According to DFT (r2SCAN), rock salt ZrN has an average volume per atom of 12.1 A^3/atom. In the lab, it shows a volume of 11.99 Å³/atom (diffraction). According to DFT-PBE, Al6 La1 (Pm3̄m, cubic) has a formation enthalpy of 0.51 eV/atom. According to revPBE, Br1 K1 O3 (R3m, rhombohedral) (remark: doubtful: it relaxed to a cell whose proportions differ from the given one's by over 8%) has an average volume per atom of 20.7 A^3/atom. In experiments on Br1 K1 O3 (R3m), the volume is 16.95 Å³/atom (diffraction). According to DFT-PBEsol, Al1 Mg1 Si1 (P4/nmm, tetragonal) (on the lattice of NaAlSi) has a mean density of states in a window of roughly ±0.2 eV centred on EF of 0.413 states/eV per atom, a directionally averaged bare plasma frequency of 6.512 eV, an intraband plasma energy for polarisation parallel to the basal plane of 7.001 eV, a mean ρ0 × λ over crystal directions of 11.20 10⁻¹⁶ Ω m², a product of resistivity and electron mean free path in the ab plane of 9.899 10⁻¹⁶ Ω m² and a product of resistivity and electron mean free path along the c direction of 15.19 10⁻¹⁶ Ω m². At the DFT (LDA) level, B1 VC shows a mean density of states in a window of roughly ±0.2 eV centred on EF of 0.531 states/eV per atom and an average band velocity magnitude at EF of 4.882 10⁵ m/s. According to DFT-PBEsol, hexagonal Li₃P (P6₃/mmc, hexagonal) (-1% biaxial strain in the (11-20) plane) has a ρ_calc of 1.529 g/cm3 and a strain perpendicular to the (112̄0) plane of 0.243 %. In experiments on unstrained Li3P (Na3As type, P63/mmc), the density is 1.43 g/cm³ (298 K). According to HSE06@PBE, As1 B2 Sb1 (R3m, rhombohedral) (+4.5% biaxial strain in the (11-20) plane, other dimensions held) has a theoretical bandgap energy of 1.00 eV. At the DFT-PBE level, Ca1 Ir1 Si3 (I4mm, tetragonal) shows a theoretical bandgap energy of 0.00 eV. Measurements on it find a band gap of 0 eV (a metal, no gap). At the PET-OMat-S (machine-learned potential) level, Co1 Si1 V1 (F4̄3m, cubic) (remark: without LO-TO splitting) shows a highest Γ-point phonon frequency of 357 cm⁻¹. According to DFT-PBEsol, TaWMo2 (Fm-3m) has a lattice parameter along the a axis of 6.333 angstrom, a ρ_calc of 14.56 g/cm3 and an average nearest-neighbor distance of 2.742 angstrom. According to DFT (r2SCAN), Ru2 Ta1 Ti1 (P4/mmm, tetragonal) (remark: without LO-TO splitting) has a highest Γ-point phonon frequency of 252 cm⁻¹. According to LAK, dolomite CaMgC2O6 (R-3) (remark: doubtful: it includes the strain energy of another functional's geometry) has a formation energy referenced to the R3̄c phases of CaCO₃ and MgCO₃ of -7.463 meV per atom.